{"formula": "trigonal ordered ZnS0.5Se0.5", "sg": "#156", "case": "uniaxial [11-20] strain of -1.5%", "xc": "DFT (r2SCAN)", "lattice constant a [angstrom]": 3.907, "unit-cell parameter c [angstrom]": 25.66, "volumetric mass density [g cm⁻³]": 4.785, "average nearest-neighbor distance ⟨dNN⟩ [angstrom]": 2.362, "shortest Zn–neighbor distance in the first coordination shell [angstrom]": 2.326, "d_max from Zn to its first coordination shell [angstrom]": 2.459}
{"formula": "monoclinic Al4Ni2NbTa", "sg": "#8", "xc": "DFT-PBEsol", "lattice constant a [angstrom]": 8.926, "unit-cell parameter b [angstrom]": 3.763, "unit-cell parameter c [angstrom]": 7.573, "volumetric mass density [g cm⁻³]": 7.189, "average nearest-neighbor distance ⟨dNN⟩ [angstrom]": 2.646, "angle β between the conventional lattice vectors a and c [degrees]": 115.0}
{"formula": "orthorhombic hafnium nitride bromide (HfNBr)", "sg": "#59", "xc": "PBE+D3(BJ)", "lattice constant a [angstrom]": 3.553, "unit-cell parameter b [angstrom]": 4.104, "unit-cell parameter c [angstrom]": 8.624, "volumetric mass density [g cm⁻³]": 7.194, "average nearest-neighbor distance ⟨dNN⟩ [angstrom]": 2.326, "shortest Hf–neighbor distance in the first coordination shell [angstrom]": 2.124, "experiment": "a = 3.561, b = 4.117, c = 8.644 Å (diffraction, on the paper's own axes)"}
{"formula": "monoclinic ordered Sn0.25Ge0.75C", "sg": "#6", "xc": "DFT-PBE", "lattice constant a [angstrom]": 5.786, "unit-cell parameter b [angstrom]": 3.335, "unit-cell parameter c [angstrom]": 6.010, "volumetric mass density [g cm⁻³]": 5.817, "average nearest-neighbor distance ⟨dNN⟩ [angstrom]": 1.812}
{"formula": "TiTaO4", "sg": "Cmc21", "case": "at 5 GPa", "xc": "DFT-PBEsol", "lattice constant a [angstrom]": 3.505, "unit-cell parameter b [angstrom]": 15.96, "unit-cell parameter c [angstrom]": 4.828, "volumetric mass density [g cm⁻³]": 7.200, "average nearest-neighbor distance ⟨dNN⟩ [angstrom]": 1.942}
{"formula": "orthorhombic tungsten difluoride dioxide (WO2F2)", "sg": "#26", "xc": "rev-vdW-DF2", "lattice constant a [angstrom]": 6.522, "unit-cell parameter b [angstrom]": 3.886, "unit-cell parameter c [angstrom]": 7.703, "volumetric mass density [g cm⁻³]": 4.318, "average nearest-neighbor distance ⟨dNN⟩ [angstrom]": 1.820, "shortest W–neighbor distance in the first coordination shell [angstrom]": 1.779}
{"formula": "hexagonal ordered W0.5Mo0.5S2", "sg": "#187", "case": "(0001) in-plane biaxial strain of -3%", "xc": "PBE+D3(BJ)", "lattice constant a [angstrom]": 3.056, "unit-cell parameter c [angstrom]": 12.23, "volumetric mass density [g cm⁻³]": 6.851, "average nearest-neighbor distance ⟨dNN⟩ [angstrom]": 2.385, "shortest W–neighbor distance in the first coordination shell [angstrom]": 2.390, "d_max from W to its first coordination shell [angstrom]": 2.390}
{"formula": "tetragonal GaTlO2", "sg": "#99", "xc": "rev-vdW-DF2", "lattice constant a [angstrom]": 3.772, "unit-cell parameter c [angstrom]": 5.129, "volumetric mass density [g cm⁻³]": 6.966, "average nearest-neighbor distance ⟨dNN⟩ [angstrom]": 2.068}
{"formula": "monoclinic TiHfGe2Si2", "sg": "#5", "case": "uniaxial [001] strain of +1.6%", "xc": "DFT (r2SCAN)", "lattice constant a [angstrom]": 5.027, "unit-cell parameter b [angstrom]": 8.600, "unit-cell parameter c [angstrom]": 5.155, "volumetric mass density [g cm⁻³]": 7.377, "average nearest-neighbor distance ⟨dNN⟩ [angstrom]": 2.640, "shortest Ti–neighbor distance in the first coordination shell [angstrom]": 2.651}
{"formula": "GeSnS2Se2", "case": "free-standing 2D crystal", "xc": "DFT-PBEsol", "lattice constant a [angstrom]": 3.603, "unit-cell parameter b [angstrom]": 6.243, "average nearest-neighbor distance ⟨dNN⟩ [angstrom]": 2.509, "thickness d from the bottommost to the topmost atom [angstrom]": 3.188, "shortest Ge–neighbor distance in the first coordination shell [angstrom]": 2.472, "d_max from Ge to its first coordination shell [angstrom]": 2.541}
{"formula": "rhombohedral Zn7S2Se5", "sg": "#160", "xc": "DFT-PBE", "lattice constant a [angstrom]": 3.998, "unit-cell parameter c [angstrom]": 68.58, "volumetric mass density [g cm⁻³]": 4.810, "average nearest-neighbor distance ⟨dNN⟩ [angstrom]": 2.431, "shortest Zn–neighbor distance in the first coordination shell [angstrom]": 2.358, "d_max from Zn to its first coordination shell [angstrom]": 2.486}
{"formula": "orthorhombic PbCa3F8", "sg": "#65", "case": "(001) in-plane biaxial strain of -1.5%", "xc": "DFT-PBE", "lattice constant a [angstrom]": 7.853, "unit-cell parameter b [angstrom]": 11.16, "unit-cell parameter c [angstrom]": 4.037, "volumetric mass density [g cm⁻³]": 4.501, "average nearest-neighbor distance ⟨dNN⟩ [angstrom]": 2.381, "shortest Pb–neighbor distance in the first coordination shell [angstrom]": 2.519}
{"formula": "trigonal GeSi5", "sg": "#156", "case": "at a pressure of 2 GPa", "xc": "DFT-PBEsol", "lattice constant a [angstrom]": 3.848, "unit-cell parameter c [angstrom]": 9.414, "volumetric mass density [g cm⁻³]": 2.930, "average nearest-neighbor distance ⟨dNN⟩ [angstrom]": 2.345, "shortest Ge–neighbor distance in the first coordination shell [angstrom]": 2.369, "d_max from Ge to its first coordination shell [angstrom]": 2.390}
{"formula": "siderite (FeCO3)", "sg": "R-3c", "case": "-0.8% biaxial strain in the (0001) plane", "xc": "DFT-PBEsol", "lattice constant a [angstrom]": 4.637, "unit-cell parameter c [angstrom]": 15.04, "volumetric mass density [g cm⁻³]": 4.122, "average nearest-neighbor distance ⟨dNN⟩ [angstrom]": 1.454, "shortest Fe–neighbor distance in the first coordination shell [angstrom]": 2.101, "d_max from Fe to its first coordination shell [angstrom]": 2.101, "experiment": "unstrained FeCO3 (calcite type, R-3c): a = 4.691, c = 15.379 Å; unstrained FeCO3 (siderite, R-3c): density 3.96 g/cm³ (pure FeCO3)"}
{"formula": "cubic PdCs2F6", "sg": "#225", "case": "uniaxial [111] strain of -1%", "xc": "DFT (r2SCAN)", "lattice constant a [angstrom]": 8.974, "volumetric mass density [g cm⁻³]": 4.470, "average nearest-neighbor distance ⟨dNN⟩ [angstrom]": 2.203, "shortest Pd–neighbor distance in the first coordination shell [angstrom]": 1.925, "d_max from Pd to its first coordination shell [angstrom]": 1.925, "average lateral strain [%]": 0.318, "experiment": "unstrained PdCs2F6 (Fm-3m): a = 9 Å (diffraction)"}
{"formula": "NaMn2TlF7", "sg": "Imm2", "xc": "PBE+U", "lattice constant a [angstrom]": 7.584, "unit-cell parameter b [angstrom]": 11.06, "unit-cell parameter c [angstrom]": 7.952}
{"formula": "orthorhombic ordered SnS1.5Se0.5", "sg": "#46", "case": "(001) in-plane biaxial strain of -1%", "xc": "DFT-PBE", "lattice constant a [angstrom]": 7.530, "unit-cell parameter b [angstrom]": 10.53, "unit-cell parameter c [angstrom]": 7.517, "volumetric mass density [g cm⁻³]": 4.596, "average nearest-neighbor distance ⟨dNN⟩ [angstrom]": 2.615, "shortest Sn–neighbor distance in the first coordination shell [angstrom]": 2.595}
{"formula": "rhombohedral Si2CGe", "sg": "#160", "case": "(0001) in-plane biaxial strain of +1.6%", "xc": "DFT-PBE", "lattice constant a [angstrom]": 3.503, "volumetric mass density [g cm⁻³]": 3.718, "average nearest-neighbor distance ⟨dNN⟩ [angstrom]": 2.053, "shortest Si–neighbor distance in the first coordination shell [angstrom]": 1.914, "d_max from Si to its first coordination shell [angstrom]": 2.093}
{"formula": "orthorhombic GaInPSb", "sg": "#25", "xc": "DFT-PBEsol", "lattice constant a [angstrom]": 4.186, "unit-cell parameter b [angstrom]": 4.250, "unit-cell parameter c [angstrom]": 6.035, "volumetric mass density [g cm⁻³]": 5.216, "average nearest-neighbor distance ⟨dNN⟩ [angstrom]": 2.519}
{"formula": "ZrGa2-type Al2Ti", "case": "uniaxial [010] strain of +1%", "xc": "DFT-PBE", "lattice constant a [angstrom]": 3.923, "unit-cell parameter b [angstrom]": 12.27, "unit-cell parameter c [angstrom]": 3.997, "volumetric mass density [g cm⁻³]": 3.515, "average nearest-neighbor distance ⟨dNN⟩ [angstrom]": 2.739, "shortest Al–neighbor distance in the first coordination shell [angstrom]": 2.724, "experiment": "Al2Ti (Cmmm): a = 3.959, b = 12.094, c = 4.032 Å (diffraction, on the paper's own axes); unstrained Al2Ti (I41/amd): density 3.512 g/cm³ (X-ray density)"}
{"formula": "Zr4TaNbMo2N8", "sg": "Fmm2", "case": "+3% biaxial strain in the (001) plane", "xc": "DFT-PBEsol", "lattice constant a [angstrom]": 6.226, "unit-cell parameter b [angstrom]": 11.32, "unit-cell parameter c [angstrom]": 10.26, "volumetric mass density [g cm⁻³]": 8.657, "average nearest-neighbor distance ⟨dNN⟩ [angstrom]": 2.215, "shortest Nb–neighbor distance in the first coordination shell [angstrom]": 2.208}
{"formula": "beta-NaFeO2-type magnesium silicon nitride", "xc": "DFT-PBEsol", "lattice constant a [angstrom]": 5.277, "unit-cell parameter b [angstrom]": 6.470, "unit-cell parameter c [angstrom]": 4.994, "volumetric mass density [g cm⁻³]": 3.132, "average nearest-neighbor distance ⟨dNN⟩ [angstrom]": 1.827, "shortest Mg–neighbor distance in the first coordination shell [angstrom]": 2.070, "experiment": "a = 5.272, b = 6.473, c = 4.986 Å (300 K, time-of-flight neutron powder diffraction, on the paper's own axes), density 3.12 g/cm³ (X-ray density, X-ray powder diffraction)"}
{"formula": "montroydite (HgO)", "sg": "Pnma", "xc": "PBE+D3(BJ)", "lattice constant a [angstrom]": 6.715, "volumetric mass density [g cm⁻³]": 10.69, "experiment": "a = 6.612, b = 5.52, c = 3.521 Å (on the paper's own axes), density 11.193 g/cm³ (montroydite, from X-ray cell)"}
{"formula": "hexagonal AlLa2As3", "sg": "#187", "case": "at a pressure of 0.5 GPa", "xc": "DFT-PBEsol", "lattice constant a [angstrom]": 4.069, "unit-cell parameter c [angstrom]": 10.55, "volumetric mass density [g cm⁻³]": 5.813, "average nearest-neighbor distance ⟨dNN⟩ [angstrom]": 2.896, "shortest La–neighbor distance in the first coordination shell [angstrom]": 3.003, "d_max from La to its first coordination shell [angstrom]": 3.354}
{"formula": "monoclinic ordered Hf0.5Zr0.5S2", "sg": "#12", "case": "(100) in-plane biaxial strain of +0.5%", "xc": "PBE+D3(BJ)", "lattice constant a [angstrom]": 13.06, "unit-cell parameter b [angstrom]": 3.635, "unit-cell parameter c [angstrom]": 6.293, "volumetric mass density [g cm⁻³]": 5.046, "average nearest-neighbor distance ⟨dNN⟩ [angstrom]": 2.542, "shortest Hf–neighbor distance in the first coordination shell [angstrom]": 2.538}
{"formula": "Fe4Co3Pt", "sg": "Cmmm", "case": "-2% uniaxial strain along [010]", "xc": "DFT-PBEsol", "lattice constant a [angstrom]": 6.514, "unit-cell parameter b [angstrom]": 7.542, "unit-cell parameter c [angstrom]": 3.777, "volumetric mass density [g cm⁻³]": 10.65, "average nearest-neighbor distance ⟨dNN⟩ [angstrom]": 2.444, "shortest Fe–neighbor distance in the first coordination shell [angstrom]": 2.400}
{"formula": "trigonal Al5CuNiPt2", "sg": "#156", "case": "at a pressure of 3 GPa", "xc": "DFT-PBEsol", "lattice constant a [angstrom]": 4.005, "unit-cell parameter c [angstrom]": 10.21, "volumetric mass density [g cm⁻³]": 7.578, "average nearest-neighbor distance ⟨dNN⟩ [angstrom]": 2.442, "shortest Ni–neighbor distance in the first coordination shell [angstrom]": 2.364, "d_max from Ni to its first coordination shell [angstrom]": 2.936}
{"formula": "monoclinic magnesium metavanadate (MgV2O6)", "sg": "#12", "case": "uniaxial [100] strain of -0.8%", "xc": "DFT-PBEsol", "lattice constant a [angstrom]": 9.799, "unit-cell parameter b [angstrom]": 3.472, "unit-cell parameter c [angstrom]": 6.994, "volumetric mass density [g cm⁻³]": 3.137, "average nearest-neighbor distance ⟨dNN⟩ [angstrom]": 1.736, "shortest Mg–neighbor distance in the first coordination shell [angstrom]": 2.024, "experiment": "MgV2O6 (monoclinic brannerite-type, C2/m): a = 9.296, b = 3.5, c = 6.741 Å (powder XRD, on the paper's own axes)"}
{"formula": "tetragonal pentatantalum trisilicide", "case": "(001) in-plane biaxial strain of -0.8%", "xc": "DFT (r2SCAN)", "lattice constant a [angstrom]": 6.477, "unit-cell parameter c [angstrom]": 11.94, "volumetric mass density [g cm⁻³]": 13.11, "average nearest-neighbor distance ⟨dNN⟩ [angstrom]": 2.548, "shortest Si–neighbor distance in the first coordination shell [angstrom]": 2.375, "d_max from Si to its first coordination shell [angstrom]": 2.986, "experiment": "unstrained Ta5Si3 (I4/mcm): density 13.06 g/cm³ (X-ray); unstrained Ta5Si3 (T2, tetragonal, I4/mcm): a = 6.513 Å"}
{"formula": "rhombohedral SnPbLa2O6", "sg": "#148", "case": "(0001) in-plane biaxial strain of +1%", "xc": "DFT-PBEsol", "lattice constant a [angstrom]": 6.214, "unit-cell parameter c [angstrom]": 14.43, "volumetric mass density [g cm⁻³]": 7.222, "average nearest-neighbor distance ⟨dNN⟩ [angstrom]": 2.191, "shortest Sn–neighbor distance in the first coordination shell [angstrom]": 2.093, "d_max from Sn to its first coordination shell [angstrom]": 2.093}
{"formula": "monoclinic ordered GeS0.25Se0.75", "sg": "#6", "case": "uniaxial [100] strain of +2%", "xc": "r²SCAN+rVV10", "lattice constant a [angstrom]": 4.610, "unit-cell parameter b [angstrom]": 3.729, "unit-cell parameter c [angstrom]": 10.84, "volumetric mass density [g cm⁻³]": 4.984, "average nearest-neighbor distance ⟨dNN⟩ [angstrom]": 2.502, "shortest Ge–neighbor distance in the first coordination shell [angstrom]": 2.418}
{"formula": "trigonal Zn2CdMgO4", "sg": "#156", "case": "(0001) in-plane biaxial strain of -1.5%", "xc": "DFT-PBE", "lattice constant a [angstrom]": 3.303, "unit-cell parameter c [angstrom]": 11.15, "volumetric mass density [g cm⁻³]": 5.223, "average nearest-neighbor distance ⟨dNN⟩ [angstrom]": 2.008, "shortest Mg–neighbor distance in the first coordination shell [angstrom]": 1.984, "d_max from Mg to its first coordination shell [angstrom]": 2.001}